{"compound": "TaW7", "space_group": "P-4m2", "system": "Nb_Ta defect, 1-in-4 replacement", "method": "r2SCAN+SOC", "remark": "doubtful: it includes the strain energy of another functional's geometry", "substitutional energy [eV]": 0.16}
{"compound": "iron monoboride", "space_group": "Cmcm", "system": "Au_Fe defect, 1-in-12 replacement", "method": "DFT-r2SCAN", "electronic density of states near the Fermi level (within about 0.4 eV) [states/eV per atom]": 0.466, "spin polarization near the Fermi level [%]": -47.42, "total magnetization of the cell [μ_B]": 20.87, "largest atomic spin magnetic moment [μ_B]": 2.276}
{"compound": "Pb4SnSSe4(100) surface", "space_group": "I4/m", "system": "film 9.5 angstroms in thickness", "method": "DFT (LDA)", "calculated minimum direct energy gap [eV]": 0.775}
{"compound": "FePt3Ni3(11-20) surface", "space_group": "R3m", "system": "film 4.0 angstroms in thickness", "method": "DFT-PBEsol", "specific surface energy [J/m^2]": 2.39}
{"compound": "LaYbSe3", "space_group": "Cmcm", "method": "DFT-PBEsol", "elastic-constant Debye temperature TD [K]": 241.3}
{"compound": "MgVO3", "space_group": "Cmcm", "method": "DFT (LDA)", "remark": "doubtful: it includes the strain energy of another functional's geometry", "heat of formation [eV/atom]": -2.69}
{"compound": "RbP2H3O6", "space_group": "P-1", "method": "DFT-PBEsol", "calculated largest Eg near the Fermi energy [eV]": 5.889, "calculated gap between the highest occupied and lowest unoccupied levels [eV]": 5.889}
{"compound": "Li2ScMnS4", "space_group": "P2/m", "system": "Li_Mn⁰ defect, cell size N_atoms = 32", "method": "DFT-PBEsol", "electronic density of states near the Fermi level (within about 0.4 eV) [states/eV per atom]": 0.158, "spin polarization near the Fermi level [%]": 34.24, "total magnetization of the cell [μ_B]": 10, "largest atomic spin magnetic moment [μ_B]": 3.404}
{"compound": "NbMo8(110) surface", "space_group": "I4/mmm", "system": "film 13.3 angstroms in thickness", "method": "DFT-r2SCAN", "work function φ [eV]": 4.53}
{"compound": "B20 PtAl", "space_group": "P213", "system": "Si substituting for Al, 1 in 16", "method": "DFT-HSE06", "substitutional energy [eV]": 0.95}
{"compound": "TaCoNiSi3(11-20) surface", "space_group": "R3m", "system": "film 5.8 angstroms in thickness", "method": "SOGGA", "calculated E_gap [eV]": 0.00}
{"compound": "SrNiCu2Ga4", "space_group": "R-3m", "system": "Co substituting for Ni, 1 in 4", "method": "DFT-r2SCAN", "electronic density of states near the Fermi level (within about 0.4 eV) [states/eV per atom]": 0.358}
{"compound": "Sr2YSbO6(11-20) surface", "space_group": "R-3", "system": "film 8.8 angstroms in thickness", "method": "HISS", "calculated E_gap [eV]": 4.70}
{"compound": "ScAlTiO5", "space_group": "Cmc21", "system": "S_O defect (site 4 of 5), 1-in-30 replacement", "method": "DFT (LDA)", "calculated largest Eg near the Fermi energy [eV]": 2.405, "calculated gap between the highest occupied and lowest unoccupied levels [eV]": 2.405}
{"compound": "Y6RhZn5(010) surface", "space_group": "Cmmm", "system": "film 7.4 angstroms in thickness", "method": "DFT-r2SCAN", "average nearest-neighbor distance [angstrom]": 2.987, "z_max − z_min of the slab's atomic positions [angstrom]": 5.066, "minimum nearest-neighbour distance [angstrom]": 2.967}
{"compound": "Nb5SiAs2", "space_group": "I4/mcm", "method": "DFT-PBEsol", "atomic volume [A^3/atom]": 15.9}
{"compound": "CoNi4Al5", "space_group": "C2/m", "method": "PET-OMat-S (machine-learned potential)", "lowest optical phonon frequency at Γ (imaginary shown as negative) [1/cm]": 127.2}
{"compound": "Au8Ga3Sn2(100) surface", "space_group": "C2/m", "system": "film 6.7 angstroms in thickness", "method": "BEEF-vdW", "remark": "doubtful: it includes the strain energy of another functional's geometry", "specific surface energy [J/m^2]": 0.52}
{"compound": "LiSr3Ru2O9", "space_group": "P-3", "system": "neutral H interstitial, 45-atom cell, from the pure elements", "method": "DFT-r2SCAN", "E_f [eV]": -0.76}
{"compound": "Co4PdNi(11-20) surface", "space_group": "P3m1", "system": "film 7.6 angstroms in thickness", "method": "DFT-PBEsol", "calculated E_gap [eV]": 0.00}
{"compound": "Li3As", "space_group": "P63/mmc", "method": "PBEsol+D3(BJ)", "atomic volume [A^3/atom]": 15.0, "expt.": "volume 16.27 Å³/atom (diffraction)"}
{"compound": "Zr6AlO(11-20) surface", "space_group": "R-3", "system": "film 12.5 angstroms in thickness", "method": "DFT-r2SCAN", "calculated E_gap [eV]": 0.00}
{"compound": "HgIn2PbI4", "space_group": "C2/m", "method": "PET-OMat-S+D3(BJ) (machine-learned potential)", "modulus of rigidity (Hill average) [GPa]": 6.55, "VRH-averaged elastic modulus E [GPa]": 17.27, "highest Gamma-point phonon wavenumber of the calculated cell [1/cm]": 101.9, "ν_VRH": 0.319, "vL (polycrystal) [km s⁻¹]": 1.974, "vt (polycrystal) [km s⁻¹]": 1.018}
{"compound": "HfCoAl", "space_group": "P31m", "system": "neutral Hf-on-Co antisite (9-fold site), 27-atom cell, from the pure elements", "method": "MS-PBEl", "remark": "doubtful: it includes the strain energy of another functional's geometry", "E_f [eV]": 2.97}